At the r2SCAN+SOC level, substitutional gold on the platinum site (site 3 of 3) in intermetallic NbV4Pt5 (No. 123) (20% Au) shows a DOS near EF (about ±0.4 eV) of 0.819 states/eV per atom.
At the PBEsol level, a neutral vacant platinum site (site 3 of 4) in intermetallic Mg2RuPt9 (No. 123) (24-atom cell) shows a DOS near EF (about ±0.4 eV) of 0.963 states/eV per atom.
According to BEEF-vdW, substitutional zinc on the gallium site (next to 12 Fe) in intermetallic Fe7Ga3 (No. 2) (1 in 9) has a DOS near EF (about ±0.4 eV) of 0.667 states/eV per atom, a spin polarization near the Fermi level of -39.13 %, a total magnetization of the cell of 46.64 μ_B and a highest spin moment of any atom of 2.348 μ_B.
According to rev-vdW-DF2, Nb substituting for Ta in HfZrTaSe6 (P3m1) (1 in 4) has a DOS near EF (about ±0.4 eV) of 0.293 states/eV per atom.
At the PBEsol level, Re substituting for Mn (next to 6 Mn and 8 V) in V2Mn3Al (P4/mmm) (1 in 12) shows a DOS near EF (about ±0.4 eV) of 0.810 states/eV per atom, a spin polarization near the Fermi level of -45.37 %, a total magnetization of the cell of 6.525 μ_B and a highest spin moment of any atom of 1.044 μ_B.
At the PBEsol level, Hf substituting for Cr in rock-salt CrN (Fm-3m) (6.25% Hf) (remark: not the ground state) shows a DOS near EF (about ±0.4 eV) of 0.910 states/eV per atom, a spin polarization near the Fermi level of 49.62 %, a total magnetization of the cell of 30.4 μ_B and a highest spin moment of any atom of 2.059 μ_B.
According to HSE06, substitutional antimony on the silicon site in Ta4SiSe8 (No. 216) (1 in 4) has a DOS near EF (about ±0.4 eV) of 0.452 states/eV per atom.
At the r2SCAN+rVV10+SOC level, substitutional phosphorus on the germanium site (next to 2 Ge and 2 Sn) in ordered Sn0.5Ge0.5 (No. 115) (1 in 16) shows a DOS near EF (about ±0.4 eV) of 0.136 states/eV per atom.
According to PBEsol, Bi substituting for Ru in Sr3Ru2O7 (Ccce) (1 in 8) has a DOS near EF (about ±0.4 eV) of 0.394 states/eV per atom, a spin polarization near the Fermi level of -21.24 %, a total magnetization of the cell of 12.35 μ_B and a highest spin moment of any atom of 1.123 μ_B.
At the PBEsol level, Sc substituting for Nb (next to 4 Nb and 4 Ti) in TiNb3 (P4/mmm) (8.33% Sc) shows a DOS near EF (about ±0.4 eV) of 1.465 states/eV per atom.
At the WC level, intermetallic Hf2In5 (No. 127) shows a DOS near EF (about ±0.4 eV) of 0.530 states/eV per atom.
At the r2SCAN level, a neutral Al vacancy in HfTiInAl (P4mm) (32-atom cell) shows a DOS near EF (about ±0.4 eV) of 0.769 states/eV per atom.
According to PBEsol, Pb substituting for Al in purple plague (AuAl2) (Fm-3m) (1 in 16) has a DOS near EF (about ±0.4 eV) of 0.282 states/eV per atom.
At the HISS level, TiRuSi (titanium ruthenium silicide) (No. 62) shows a DOS near EF (about ±0.4 eV) of 0.134 states/eV per atom.
According to HISS, substitutional calcium on the vanadium site in A15 V3Pd (4.17% Ca) has a DOS near EF (about ±0.4 eV) of 0.602 states/eV per atom.
At the PBEsol level, hexagonal FeGe shows a DOS near EF (about ±0.4 eV) of 0.864 states/eV per atom, a spin polarization near the Fermi level of -55.32 % and a highest spin moment of any atom of 1.327 μ_B. As measured, it has an ordered moment of 1.6 μB (single crystal, for Fe, 4.2 K, single-crystal neutron diffraction).
At the r2SCAN+SOC level, substitutional aluminum on the silver site in intermetallic Zr5AgSn3 (No. 193) (1 in 4) shows a DOS near EF (about ±0.4 eV) of 0.666 states/eV per atom.
At the r2SCAN+rVV10 level, a neutral vacant nickel site (site 3 of 5) in intermetallic VNi14Ga (No. 123) (32-atom cell) (remark: doubtful) shows a DOS near EF (about ±0.4 eV) of 1.003 states/eV per atom, a spin polarization near the Fermi level of -61.75 %, a total magnetization of the cell of 12.72 μ_B and a highest spin moment of any atom of 0.977 μ_B.
At the HSE06 level, substitutional nickel on the platinum site in intermetallic PtAl8 (No. 139) (1 in 8) shows a DOS near EF (about ±0.4 eV) of 0.340 states/eV per atom.
According to HSE06+D3(BJ), Bi substituting for Re in Nb2WReSe8 (Pmm2) (1 in 4) (remark: doubtful: the cell isn't fully relaxed) has a DOS near EF (about ±0.4 eV) of 0.204 states/eV per atom, a spin polarization near the Fermi level of -5.44 %, a total magnetization of the cell of 3.37 μ_B and a highest spin moment of any atom of 0.602 μ_B.
At the MS2 level, Bi substituting for Se (next to 1 Sn and 2 Ta) in a sheet of TaSnSSe3 (16.7% Bi) shows a DOS near EF (about ±0.4 eV) of 0.270 states/eV per atom.
At the r2SCAN level, MnNi3Zn2 (P-3m1) shows a DOS near EF (about ±0.4 eV) of 0.376 states/eV per atom, a spin polarization near the Fermi level of -11.35 %, a Voigt–Reuss–Hill shear modulus of 74.43 GPa, a polycrystalline Young's modulus (Hill) of 193.8 GPa, a c11 of 300.7 GPa and a c12 of 110.8 GPa.
At the r2SCAN level, substitutional ruthenium on the chromium site in intermetallic TiCr2 (No. 227) (1 in 16) shows a DOS near EF (about ±0.4 eV) of 0.616 states/eV per atom.
At the vdW-DF level, Y2IrSi2 (C2/m) (remark: doubtful: the average over energy may be far from the value at the Fermi level itself, and can even change the other way) shows a DOS near EF (about ±0.4 eV) of 0.602 states/eV per atom.